DFT results

Crystal	Symmetry	System	Method	Remark	Result	measured
Sr₂Bi₂O₂S₃	C2/m	Sb substitutional on S (Sb(S)) (10-fold site), sublattice concentration 1/9	DFT (LDA)	-	calculated widest gap near the Fermi level 1.094 eV; calculated gap between filled and empty levels 0.000 eV	-
ordered W₀.₇₅Mo₀.₂₅S₁.₇₅Se₀.₂₅	Pm	neutral W self-interstitial (Wᵢ), 24-atom supercell	MN12-SX	doubtful: the cells may differ in a second way, such as a distortion that only some of them made, so their differences needn't come from the stated change	calculated widest gap near the Fermi level 0.304 eV; calculated gap between filled and empty levels 0.000 eV	-
ordered W₀.₂₅Mo₀.₇₅S₀.₂₅Se₁.₇₅	Pm	-	DD-PBE0	-	calculated widest gap near the Fermi level 1.259 eV; calculated gap between filled and empty levels 1.259 eV	-
beta-bismuth orthoniobate	-	Ce substitutional on Nb (Ce(Nb)) (site 2 of 2), sublattice concentration 1/4	hybrid DFT (HSE06)	doubtful: the cell isn't fully relaxed	calculated widest gap near the Fermi level 1.593 eV; calculated gap between filled and empty levels 0.830 eV; net spin moment of the cell 1 μB; largest spin moment on one atom 0.230 μB	undoped BiNbO4 (P-1): band gap = 3.36 eV (powder, diffuse reflectance)